First-principles data

YbTiWO6 (space group P4mm); DFT-PBEsol (remark: doubtful); mean density of states in a window of roughly ±0.2 eV centred on EF 0.774 states/eV per atom
W3Nb2 (space group C2/m); PET-MAD-S 1.6 (machine-learned potential); cell volume per atom 17 A^3/atom
SnS2 (space group Fd-3m); DFT-PBE; computed Eg 1.2 eV; vs measured: SnS2 (P-3m1): band gap = 2.28 eV (single crystal, p-type, halogen-free vapor transport, 5% excess sulfur)
WReSe4 (space group P-6m2); DFT-PBE; mean density of states in a window of roughly ±0.2 eV centred on EF 0.545 states/eV per atom; degree of spin polarisation around EF 12.19 %; largest on-site spin moment 0.319 μ_B
TlGeN2 (space group P63/mmc), at 3 GPa; DFT-PBEsol; cell volume per atom 16 A^3/atom
Mg2CdZnSe4 (space group R-3m); MACE-MPA-0 (machine-learned potential); formation enthalpy -0.8 eV per atom
Pb3ZrTi2O9 (space group Cmm2), +2.4% uniaxial strain along [010]; MACE-MPA-0 (machine-learned potential); E_strained − E_unstrained 2.717 meV atom⁻¹; uniaxial tensile stress (negative in compression) 2.261 GPa
Sn2OF2 (space group C2/m), biaxial ε∥ = -0.8%, (100) plane; rev-vdW-DF2; unit-cell parameter b 7.842 Å; c-axis length 5.138 Å; vs measured: Sn2OF2 (C2/m): a = 9.296, b = 8.076, c = 5.074 Å (diffraction structure determination, on the paper's own axes)
ordered Ta0.25Nb0.75N (space group Pm), uniaxial [010] strain of +1%, laterally clamped; DFT-r2SCAN; mean density of states in a window of roughly ±0.2 eV centred on EF 0.273 states/eV per atom
Eu2PtAu (space group Fm-3m), biaxial ε∥ = +1.2%, (001) plane; DFT-PBEsol; crystal density 12.53 g/cc; average nearest-neighbour interatomic distance 3.106 Å; distance from gold to the closest atom in its first coordination shell 3.106 Å; distance from Au to its farthest first-shell neighbor 3.106 Å; ε⊥ (normal to the (001) plane) -1.454 %
Ta2Nb2C2TeS (space group Pmm2), uniaxial [010] strain of +3%, laterally clamped; DFT-PBE; average nearest-neighbour interatomic distance 2.406 Å; distance from carbon to the closest atom in its first coordination shell 2.246 Å; distance from C to its farthest first-shell neighbor 2.407 Å
K4GeCS6 (space group Cm), on the lattice of Ag4GeCS6; HSE06@PBE; computed Eg 2.8 eV
Pb2RuO4 (space group I4/mmm); SevenNet-l3i5 (machine-learned potential); cell volume per atom 14 A^3/atom
SrPbTiSnO6 (space group P4mm); SevenNet-l3i5+D3(BJ) (machine-learned potential); formation enthalpy -2.3 eV per atom
Cu3Au-type PtNi3; DFT-PBE; mean density of states in a window of roughly ±0.2 eV centred on EF 1.576 states/eV per atom; degree of spin polarisation around EF -70.34 %; modulus of rigidity (Hill average) 92.17 GPa; Hill-averaged Young's modulus 240.7 GPa; C11 285.7 GPa; C12 167.1 GPa
BaHgF4 (space group R-3m); GW (G₀W₀@PBE); computed Eg 4.3 eV
HfSiC2 (space group P63mc), 5 GPa; DFT-PBEsol; computed direct band gap 0.991 eV
ordered Ba0.75Sr0.25Si2 (space group R32); DFT-PBEsol; lattice parameter a 9.341 Å; c-axis length 11.52 Å; crystal density 4.146 g/cc; average nearest-neighbour interatomic distance 2.709 Å; distance from strontium to the closest atom in its first coordination shell 3.288 Å; distance from Sr to its farthest first-shell neighbor 3.323 Å
wurtzite HgSe; DFT-PBEsol; formation enthalpy -0.2 eV per atom; vs measured: HgSe (α, F-43m): formation enthalpy = -60 kJ/mol (298.15 K, third-law evaluation, gas flow vapour pressure)
AgPt3Au2 (space group C2), biaxial ε∥ = -0.8%, (001) plane; SevenNet-0 (machine-learned potential); cell volume per atom 17 A^3/atom
SiC (space group R-3m), uniaxially strained by -0.8% along [11-20]; HSE06@PBE; computed direct band gap 2.664 eV; vs measured: unstrained SiC (3C, F-43m): smallest direct gap = 6.0 eV (298 K)
ScInGa2Se6 (space group P-3m1); DFT-PBEsol (remark: without LO-TO splitting); ω_max(Γ) 248 cm-1
InB3N4 (space group P-43m); MACE-MPA-0 (machine-learned potential) (remark: without LO-TO splitting); ω_max(Γ) 1005 cm-1
CsCl-type CsI (space group Pm-3m); DFT-PBE; CBM effective mass 0.29 m0; vs measured: electron mass = 0.42 m_e (CsCl type, band mass, not polaron mass)
Ba2TiRuO6 (space group P4/mmm), biaxially strained by -1.5% in the (001) plane, cell otherwise fixed; TPSS (remark: doubtful); net spin moment 0.1 μB per atom
Ba2AlTaO6 (space group Fm-3m); DFT-PBE (remark: without LO-TO splitting); ω_max(Γ) 751 cm-1
SmRu3Si2 (space group P6/mmm); MACE-MPA-0 (machine-learned potential); formation enthalpy -0.7 eV per atom
TiSi2O6 (space group C222); GLLB-SC; computed direct band gap 6.669 eV
mixed-valence perovskite CsAuI3, biaxial ε∥ = -2.4%, (100) plane; HSE06@PBE; computed direct band gap 1.119 eV; vs measured: unstrained CsAuI3 (distorted perovskite, I4/mmm): optical gap = 1.31 eV (optical reflectivity)
ordered Hf0.75Zr0.25N (space group Cmmm); PET-OMat-S (machine-learned potential); modulus of rigidity (Hill average) 134.6 GPa; Hill-averaged Young's modulus 342.4 GPa; Voigt-Reuss-Hill Poisson ratio ν_VRH 0.272; polycrystalline longitudinal elastic wave velocity vl 5.973 km s⁻¹; polycrystalline transverse sound velocity 3.344 km s⁻¹; ΘD (elastic) 487.1 K
ordered In0.5Ga0.5Sb (space group P3m1), biaxial ε∥ = -1%, (0001) plane; WC; lowest q = 0 optical phonon frequency ν_opt (minus sign if imaginary) 29.74 cm-1
Sc4YN5 (space group I4/mmm), uniaxially strained by +1% along [001]; DFT-PBEsol; lattice parameter a 3.226 Å; c-axis length 22.96 Å; crystal density 4.709 g/cc; average nearest-neighbour interatomic distance 2.227 Å; distance from nitrogen to the closest atom in its first coordination shell 2.213 Å; distance from N to its farthest first-shell neighbor 2.411 Å